DFT results

Task: estimate the r2SCAN result for triclinic Mg5 N7 W2 (#2).
Answer: B0 175 GPa

Q: What does r²SCAN+rVV10 give for CsZr4N5 (Cmmm)?
A: The net magnetization is 0.0 μB per atom.

Task: estimate the HSE06 result for matlockite-type neodymium oxychloride.
Answer: E_form -3.2 eV atom⁻¹
In the lab, it shows a formation enthalpy of -980 kJ/mol (powder, 298 K).

Task: estimate the r2SCAN result for V_C[0] in orthorhombic C2 Hf1 Nb2 (#71) (carbon chemical potential at its upper limit).
Answer: E_form 2.6 eV

Task: estimate the r²SCAN+rVV10 result for monoclinic Ac2 Ga1 N3 (#15).
Answer: net magnetization 0.0 μB per atom

Q: What does r²SCAN+rVV10 give for a (001)-oriented surface of orthorhombic Br9 Ca1 Cs3 Sn2 (#62)?
A: The surface energy σ is 0.2 J/m².

Q: What does LDA give for In2Ti4N3 (R-3m)?
A: The elastic shear modulus is 97 GPa and the Young modulus is 247 GPa.

Task: estimate the r²SCAN+rVV10 result for a (010)-oriented surface of orthorhombic Bi1 Li3 Mg2 O6 (#70).
Answer: ionisation energy I at the semilocal level 6.19 eV and semilocal EA 3.35 eV

Task: estimate the r²SCAN+rVV10 result for trigonal C20 Ge1 Si19 (#156).
Answer: cell volume per atom 10 A^3/atom

Q: What does r2SCAN give for Ti7Tl2B12 (P-6m2)?
A: The elastic shear modulus is 135 GPa and the Young modulus is 327 GPa.

Q: What does r2SCAN give for the (101) surface of Hf3ZrO6 (Cmm2)?
A: The surface energy σ is 1.8 J/m².

Task: estimate the r2SCAN result for orthorhombic O24 Si1 Sr23 (#38).
Answer: net magnetization 0.0 μB per atom

Task: estimate the r2SCAN result for orthorhombic Hf6 N2 Sb1 (#20).
Answer: net magnetization 0.0 μB per atom

Q: What does r²SCAN+rVV10 give for orthorhombic Al2 As4 Ca3 (#58)?
A: The B0 is 54 GPa.

Q: What does r2SCAN give for a (100)-oriented surface of orthorhombic Be1 Br6 Pt1 (#20)?
A: The surface energy σ is 0.0 J/m².

Q: What does r²SCAN+rVV10 give for a (201)-oriented surface of monoclinic As1 Ge5 Nb3 (#5)?
A: The surface energy σ is 1.6 J/m².

Task: estimate the r2SCAN result for TaCoB (Pnma).
Answer: B0 292 GPa

Task: estimate the r2SCAN result for rhombohedral In7 O12 Y1 (#148).
Answer: cell volume per atom 13 A^3/atom

Q: What does HSE06 give for monoclinic Be2 Mg1 Te4 Zn1 (#7)?
A: The calculated Eg is 2.9 eV.

Q: What does r2SCAN give for a (0001)-oriented surface of trigonal C1 Hf2 Hg2 N2 Zr2 (#164)?
A: The surface energy σ is 0.9 J/m².

Q: What does r²SCAN+U give for NiAl2O4 (Imma)?
A: The elastic shear modulus is 119 GPa and the Young modulus is 304 GPa.

Q: What does r²SCAN+U, quasi-harmonic to first order give for BaCuO2 (P42/mmc)?
A: The r2SCAN+U CTE along c at 300 K is 11.1 10⁻⁶/K.

Q: What does r2SCAN give for Cu4ZnAl (Pmmn)?
A: The E_form is -0.2 eV atom⁻¹.

Q: What does r²SCAN+rVV10 give for the (210) surface of AcVO4 (Pnma)?
A: The ionization potential is 7.4 eV.

Task: estimate the r2SCAN result for tetragonal Ru3 Sr1 Ta2 (#123).
Answer: crystal density 11.49 g/cm^3, cohesive energy 6.32 eV atom⁻¹ and DOS at the Fermi level 0.44 per eV per atom

Task: estimate the r2SCAN result for VCoSb (F-43m).
Answer: net magnetization 0.3 μB per atom
Experiment gives it a saturation moment per atom of 0.06 μB (C1_b half-Heusler).

Task: estimate the r2SCAN result for cubic perovskite rubidium magnesium fluoride (#221).
Answer: cell volume per atom 13 A^3/atom

Task: estimate the r2SCAN result for cubic Al1 F6 Sc1 (#225).
Answer: B0 115 GPa

Task: estimate the r2SCAN result for tetragonal Au1 K1 La2 O5 (#127).
Answer: crystal density 6.88 g/cm^3, E_hull (compound itself excluded from the hull) -7 meV atom⁻¹ and cohesive energy 5.38 eV atom⁻¹

Task: estimate the r2SCAN result for ε-tricopper antimonide.
Answer: crystal density 8.88 g/cm^3, E_hull (compound itself excluded from the hull) 101 meV atom⁻¹, cohesive energy 3.46 eV atom⁻¹ and DOS at the Fermi level 0.26 per eV per atom

Task: estimate the HSE06 result for trigonal Al16 Cu1 Li15 O32 (#156).
Answer: E_form -2.8 eV atom⁻¹

Task: estimate the r2SCAN result for a (111)-oriented surface of monoclinic silver(II) oxide (#14).
Answer: workfunction 5.9 eV